Computed values

Within an estimate of Ce³⁺'s light (r2SCAN+U ΔSCF and a learned potential's force constants), B3Gd2LiO10Si (space group P21, #4) is found to have an estimated Ce³⁺ Stokes shift of 0.18 eV and an estimated FWHM of each of the two Ce³⁺ emission bands at 300 K of 189 meV. Within an estimate of Ce³⁺'s light (PBEsol ΔSCF and a learned potential's force constants), B2O6Sr3 (space group R-3c, #167) is found to have an estimated Ce³⁺ Stokes shift of 0.30 eV and an estimated FWHM of each of the two Ce³⁺ emission bands at 300 K of 219 meV.